* rutile magnesium fluoride, (001) biaxial strain, ε = -3.6%: DFT (LDA) (remark: without LO-TO splitting) highest phonon wavenumber at q = 0 (without LO–TO splitting) 578 cm⁻¹; vs lab value: unstrained MgF2 (P42/mnm): highest zone-centre phonon = 515 cm⁻¹ (polarized Raman scattering at room temperature)
* stannite CuZn2InSe4: DFT-PBE (remark: without LO-TO splitting) highest phonon wavenumber at q = 0 (without LO–TO splitting) 207 cm⁻¹
* niobium, (001) biaxial strain, ε = +2%: SevenNet-l3i5 (machine-learned potential) cell volume per atom 18.6 Å³ per atom; vs lab value: unstrained Nb (Im-3m): volume = 18.56 Å³/atom (diffraction)
* NbTi3Si4 (Pmmm), (100) biaxial strain, ε = +0.75%: DFT-PBE maximum first-shell Si–neighbour separation r_max 2.951 Å, strain component in the direction normal to (100) -0.665 %
* TiNbRu2 (Fm-3m): DFT-PBE mean carrier speed at the Fermi energy 3.280 10⁵ m/s
* TaSiCSn (Pmm2), -1.5% [001] uniaxial strain: DFT-PBE maximum first-shell Ta–neighbour separation r_max 3.129 Å
* PbFI, isolated sheet, isotropic in-plane strain of +1.5%: vdW-DF-cx lowest zone-center optical phonon frequency (negative if imaginary) 43.68 cm⁻¹
* ordered Cd0.5Zn0.5S (Pm): SevenNet-0 (machine-learned potential) E_f -0.70 eV/atom
* tetragonal tungsten disilicide (I4/mmm): SevenNet-0 (machine-learned potential) cell volume per atom 13.7 Å³ per atom; vs lab value: volume = 13.48 Å³/atom (diffraction)
* Ga2AlSbN2As2 (P3m1): r2SCAN+rVV10 (remark: doubtful: it includes the strain energy of another functional's geometry) E_f -0.15 eV/atom
* La4Al3FeO12 (Im-3m), +2.4% biaxial strain in the (001) plane, other dimensions held: DFT-PBE mean distance to the closest neighbouring atom 2.070 Å, shortest Al–neighbor distance in the first coordination shell 1.851 Å, maximum first-shell Al–neighbour separation r_max 1.954 Å
* W2Re2Se7Te (P3m1): PBE+D3(BJ) DOS near EF (about ±0.4 eV) 0.479 states/eV per atom, spin polarization near the Fermi level 16.38 %, largest single-site spin moment (m_max) 0.353 μB
* TaNbC (P-3m1), (11-20) biaxial strain, ε = -0.75%: DFT-HSE06 calculated Eg 0.00 eV
* Ni2PdSn (F-43m): revPBE DOS near EF (about ±0.2 eV) 0.700 states/eV per atom, mean carrier speed at the Fermi energy 4.900 10⁵ m/s
* MoCuAl10 (R-3): DFT-PBEsol DOS near EF (about ±0.4 eV) 0.498 states/eV per atom
* wurtzite MgTe (P63mc), +1.5% biaxial strain in the (0001) plane: PBE+D3(BJ) lowest zone-center optical phonon frequency (negative if imaginary) 37.03 cm⁻¹